Calculated properties

LaLu0.625Sc0.375O3 (Pnma), disordered solid solution; r²SCAN; ΔH_f: -3.79 eV atom⁻¹
Fe0.25Al0.75BO3 (R-3c), disordered solid solution; r2SCAN+U; ΔH_f: -2.83 eV atom⁻¹
BaCaGa3 (Cmcm); r2SCAN+rVV10; ΔH_f: -0.52 eV atom⁻¹
Mn0.25Fe0.75Sn2 (I4/mcm), random alloy; r²SCAN; ΔH_f: 0.10 eV atom⁻¹
rutile manganese(II) fluoride (P42/mnm); r2SCAN+U; ΔH_f: -2.95 eV atom⁻¹ [measured: formation enthalpy -2.73 eV/atom (single crystal, 298 K)]
Co0.733Rh0.267Ga (Pm-3m), disordered solid solution; r²SCAN; ΔH_f: -0.32 eV atom⁻¹
Hf0.75Ti0.25O2 (P21/c), disordered solid solution; r²SCAN; ΔH_f: -3.65 eV atom⁻¹
Zr0.5La0.5Ge (Pnma), disordered solid solution; r²SCAN; ΔH_f: -0.79 eV atom⁻¹
Zn3Ta2O8 (C2/c); r²SCAN; ΔH_f: -2.44 eV atom⁻¹
SrNb0.25Ge0.75O3 (Pm-3m), disordered solid solution; r²SCAN; ΔH_f: -2.60 eV atom⁻¹
Cd0.367Mg0.633CN2 (R-3m), disordered solid solution; r²SCAN; ΔH_f: -0.48 eV atom⁻¹
Sr0.083Ca0.917Ta2O6 (Pnma), disordered solid solution; r²SCAN; ΔH_f: -3.29 eV atom⁻¹
Mo0.5Ta1.5B (I4/mcm), disordered solid solution; r²SCAN (remark: The cell didn't keep the structure that is given, since the atoms of one kind of site moved 0.24 Å together, so its values are those of a distorted form); ΔH_f: -0.55 eV atom⁻¹
CsCl-type CoGa; r²SCAN; ΔH_f: -0.19 eV atom⁻¹ [measured: formation enthalpy -71 kJ/mol, or -0.37 eV/atom (B2)]
La2Fe2S5 (Cmc21); r²SCAN; ΔH_f: -1.62 eV atom⁻¹
monoclinic yttrium oxytungstate; r²SCAN; ΔH_f: -3.32 eV atom⁻¹ [measured: formation enthalpy -2929 kJ/mol]
thortveitite-type indium disilicate; r²SCAN; ΔH_f: -2.51 eV atom⁻¹
BaMo2(PO4)3 (R-3c); r²SCAN; ΔH_f: -2.44 eV atom⁻¹
LuNi0.25Fe0.75O3 (Pnma), random alloy; r2SCAN+U; ΔH_f: -2.73 eV atom⁻¹
Zn2VPO7 (C2/m), random alloy; r²SCAN; ΔH_f: -2.21 eV atom⁻¹
Ba3Ta2.5Nb2.5O15 (P4/mbm), random alloy; r²SCAN; ΔH_f: -3.20 eV atom⁻¹
V0.5Pd0.5F3 (C2/c), disordered solid solution; r2SCAN+U; ΔH_f: -2.36 eV atom⁻¹
orthorhombic lanthanum cuprate; r²SCAN; ΔH_f: -2.85 eV atom⁻¹
HfBi2 (Fmmm); r2SCAN+rVV10; ΔH_f: -0.16 eV atom⁻¹
Y0.75Sn0.25MgCu4 (F-43m), disordered solid solution; r²SCAN; ΔH_f: -0.18 eV atom⁻¹
BiAs2 (C2/m); r2SCAN+rVV10; ΔH_f: 0.03 eV atom⁻¹
MgS2O7 (magnesium pyrosulfate) (P-1); r²SCAN; ΔH_f: -1.79 eV atom⁻¹
Hf0.619Pt0.381Se2 (P-3m1), disordered solid solution; r2SCAN+rVV10; ΔH_f: -1.07 eV atom⁻¹
Hf0.625V0.375O2 (P21/c), disordered solid solution; r²SCAN; ΔH_f: -3.30 eV atom⁻¹
Pb0.756Cd0.244S (Fm-3m), disordered solid solution; r2SCAN+rVV10; ΔH_f: -0.67 eV atom⁻¹
Co2MnGe0.25Ga0.75 (Fm-3m), disordered solid solution; r²SCAN; ΔH_f: -0.24 eV atom⁻¹
rhombohedral yttrium oxyfluoride (R-3m); r²SCAN; ΔH_f: -4.21 eV atom⁻¹ [measured: formation enthalpy -1235 kJ/mol (powder, 298 K, oxide melt drop solution calorimetry)]